Computed values

When CSi7 (Cm, No. 8) is calculated with PET-OMAD-S (machine-learned potential), the volume is 17.2 Å³ per atom. We ran revPBE on HZO (P-4m2, No. 115) and found that its volume is 11.6 Å³ per atom. When Ga2GeSiO7 (Cm, No. 8) is calculated with MACE-MPA-0 (machine-learned potential), the volume is 11.4 Å³ per atom. We ran LDA on InLiO (P4/mmm, No. 123) and found that its volume is 12.7 Å³ per atom. We ran LDA on ZnCd3Te4 (P-43m, No. 215) (-1.2% uniaxial deformation along [110]) and found that its volume is 31.4 Å³ per atom. We ran GGA-PBE on BaSrTa2O6 (Amm2, No. 38) (+0.8% uniaxial deformation along [100]) and found that its volume is 13.7 Å³ per atom. When Ta4MoWCo2 (P4/mmm, No. 123) (+1.5% biaxial strain parallel to (110)) is calculated with GGA-PBE, the volume is 16.1 Å³ per atom. When Hf3ZrO8 (P-42m, No. 111) (-2% uniaxial deformation along [001]) is calculated with GGA-PBE, the volume is 11.1 Å³ per atom. When Pb4S2SeTe (Pm, No. 6) is calculated with rev-vdW-DF2, the volume is 29.6 Å³ per atom. When K2La2V3O10 (I4/mmm, No. 139) is calculated with GGA-PBE, the volume is 12.9 Å³ per atom. We ran revPBE on hafnia (P3121, No. 152) and found that its volume is 24.9 Å³ per atom. When HfO2 (P21/c) is measured, the volume is 11.53 Å³/atom (diffraction). When CdZn2Sb2 (P-42m, No. 111) is calculated with SevenNet-0 (machine-learned potential), the volume is 27.7 Å³ per atom. When B2 cobalt aluminide (Pm-3m, No. 221) is calculated with r²SCAN, the volume is 11.2 Å³ per atom. We ran Tersoff (force field) on 2H-silicon carbide (-0.75% uniaxial deformation along [11-20]) and found that its volume is 10.3 Å³ per atom. In the lab, unstrained SiC (P63mc) shows a volume of 10.34 Å³/atom (diffraction). We ran GGA-PBEsol on MgZn2O3 (P3m1, No. 156) (-0.75% biaxial strain parallel to (10-10)) and found that its volume is 11.8 Å³ per atom. When ZB gallium arsenide (+3% uniaxial deformation along [110]) is calculated with GGA-PBE, the volume is 24.1 Å³ per atom. As measured, unstrained GaAs (F-43m) has a volume of 22.59 Å³/atom (diffraction). When Mn2SO4 (Pnma, No. 62) is calculated with PBE+U, the volume is 14.5 Å³ per atom. We ran rev-vdW-DF2 on molybdenum(VI) oxide-II (P21/m, No. 11) (+0.5% uniaxial deformation along [010]) and found that its volume is 12.8 Å³ per atom. As measured, unstrained MoO3 (Pnma) has a volume of 12.69 Å³/atom (diffraction). When Pt2S2SeTe (P3m1, No. 156) is calculated with PBE+D3(BJ), the volume is 20.0 Å³ per atom. When WMoO6 (Pmma, No. 51) is calculated with r²SCAN, the volume is 13.6 Å³ per atom. When Co2Ni2SiGe3 (Pm, No. 6) (-1% uniaxial deformation along [010]) is calculated with GGA-PBEsol, the volume is 12.6 Å³ per atom. When SnZnO2 (P4mm, No. 99) (pressurized to 4.5 GPa) is calculated with rVV10, the volume is 15.2 Å³ per atom. When SnGeSi10 (Cm, No. 8) (+1.2% biaxial strain parallel to (001)) is calculated with GFN1-xTB (tight binding), the volume is 23.2 Å³ per atom. We ran r²SCAN on Ca2SnPBr3 (P4/mmm, No. 123) (-0.75% uniaxial deformation along [100]) and found that its volume is 29.4 Å³ per atom.